DFT results

crystal; symmetry; case; method; remark; result; observed
Pd2Si; P31m; iron-for-palladium substitution (11-fold site), on 1 of 18 sublattice sites; HSE; doubtful: it includes the strain energy of another functional's geometry; substitutional energy 1.27 eV; -
Zr2Sn3S5Se5; P3m1; I substituting for Se (site 5 of 5), 1 in 15; HSE06+D3(BJ); doubtful: the moment doesn't fit the electron count, so bands are partly filled on this k-mesh; "calculated max. energy gap near EF 1.057 eV; calculated occupied-unoccupied gap 0.000 eV; net spin magnetization integrated over the cell 0.502 μB; maximum local spin moment 0.105 μB"; -
Hf5Si4; P4_12_12; -; HSE; -; ΔHf -0.86 eV atom⁻¹; -
Mg3Zr4; I4/mmm; -; GGA-PBEsol; -; near-Fermi-level density of states (DOS, window half-width ≈ 0.2 eV) 0.710 states/eV per atom; -
Ba2Au4Zn3Ga; P-4m2; neutral Zn vacancy (5-fold site), 30-atom cell, from the pure elements; r²SCAN; -; formation energy 0.59 eV; -
Bi2Al4O9; Pbam; zirconium-for-bismuth substitution, on 1 of 4 sublattice sites; SOGGA; doubtful: it includes the strain energy of another functional's geometry; substitutional energy -2.83 eV; -
MnCuGa; P6_3/mmc; iron-for-copper substitution, on 1 of 12 sublattice sites; r²SCAN; doubtful: it includes the strain energy of another functional's geometry; substitutional energy 0.41 eV; -
V4Ni2P3 (010) surface; Amm2; 10.5 Å thick film; HSE; doubtful: it includes the strain energy of another functional's geometry; surface energy γ 2.18 J/m²; -
Ag8Sn (001) surface; I4/mmm; 4.1 Å thick film; r2SCAN+SOC; doubtful: it includes the strain energy of another functional's geometry; surface energy γ 0.95 J/m²; -
Ti6InGaSe; F-43m; -; TM; -; mean atomic volume 18.1 A^3/atom; -
Hf6CuAs2 (10-10) surface; P-62m; 12.7 Å thick film; r²SCAN; -; near-Fermi-level density of states (DOS, window half-width ≈ 0.2 eV) 0.826 states/eV per atom; -
Li3Tl2Br5; C2/m; -; DFT-LDA; -; calculated direct band gap 3.164 eV; -
Y4Pd2Ag; R-3m; indium-for-palladium substitution, on 1 of 8 sublattice sites; HSE; -; near-Fermi-level density of states (DOS, window half-width ≈ 0.4 eV) 0.601 states/eV per atom; -
Li2O; P42/mnm; N substituting for O, 1 in 8; PBE0; -; "calculated max. energy gap near EF 3.040 eV; calculated occupied-unoccupied gap 3.040 eV; net spin magnetization integrated over the cell 1 μB; maximum local spin moment 0.580 μB"; undoped Li2O (Fm-3m): band gap 8.0 eV
SrCuSi3; I4mm; -; r²SCAN; -; near-Fermi-level density of states (DOS, window half-width ≈ 0.4 eV) 0.200 states/eV per atom; -
VSn3S8; R-3m; antimony-for-sulfur substitution (next to 3 Sn), on 1 of 16 sublattice sites; GGA-PBEsol; -; "unit-cell parameter a 7.295 Å; lattice constant c 18.05 Å; average nearest-neighbor distance at the 3-coordinate dopant site 2.562 Å; ΔV_atom/V_atom 4.491 %"; -
Cs2AgPbCl6; Fm-3m; -; HSE; -; near-Fermi-level density of states (DOS, window half-width ≈ 0.4 eV) 0.128 states/eV per atom; -
YSc6InN8; C2/m; neutral nitrogen vacancy defect (next to 5 Sc and 1 Y), 32-atom simulation cell; AK13; -; "calculated max. energy gap near EF 0.488 eV; calculated occupied-unoccupied gap 0.000 eV"; -
NiCo3; Pm-3m; -; OFR2; -; net magnetic moment μ 1.40 μB/atom; -
Hf5ZrRu6; Cmmm; -; GGA-PBEsol; -; mean atomic volume 16.6 A^3/atom; -
ScHfN2; P4/mmm; vanadium-for-hafnium substitution, on 1 of 8 sublattice sites; GGA-PBEsol; -; "near-Fermi-level density of states (DOS, window half-width ≈ 0.4 eV) 0.244 states/eV per atom; spin polarization P close to the Fermi level 10.29 %; net spin magnetization integrated over the cell 1.451 μB; maximum local spin moment 1.087 μB"; -
CoNiCuAl2; P3m1; -; SCAN+rVV10; -; near-Fermi-level density of states (DOS, window half-width ≈ 0.4 eV) 0.566 states/eV per atom; -
Mg4BiSbP2O12; Amm2; -; rSCAN; doubtful: it includes the strain energy of another functional's geometry; mixing enthalpy with respect to Cmcm Mg2BiPO6 and Cmcm Mg2SbPO6 -2.097 meV/atom; -
Mg2TiSiN4; Pmn2_1; phosphorus-for-nitrogen substitution (site 1 of 3), on 1 of 16 sublattice sites; SCAN; doubtful: it includes the strain energy of another functional's geometry; substitutional energy 3.58 eV; -
AsNO; Cc; -; vdW-DF2; -; mean atomic volume 16.2 A^3/atom; -
Sc5PBi4; Immm; -; GAM; -; calculated band-gap energy 0.00 eV; -
YPt5As; P4/mmm; neutral platinum vacancy defect (10-fold site), 28-atom supercell, referenced to the pure elements; DFT-LDA; -; formation energy 1.33 eV; -
MoSi2-type Ti2Pd; I4/mmm; rhenium-for-palladium substitution, on 1 of 9 sublattice sites; optB88-vdW; doubtful: it includes the strain energy of another functional's geometry; substitutional energy 0.56 eV; -
MgAgCl3 (110) surface; P2_1/m; 13.1 Å thick film; HISS; -; ionisation energy 8.12 eV; -
La2Mo2C3; C2/m; -; PET-MAD-S 1.6 (machine-learned potential); -; mean atomic volume 16.6 A^3/atom; -
ordered MgS0.5Se0.5; I-42d; iodine-for-sulfur substitution, 10% I doping; rVV10; -; "calculated max. energy gap near EF 2.710 eV; calculated occupied-unoccupied gap 0.000 eV"; -
ordered Hf0.75Ti0.25Se2; P2/m; 2D form, 2-layer; HSEsol; doubtful: this k-mesh is coarse for a metal; ionisation energy 5.89 eV; -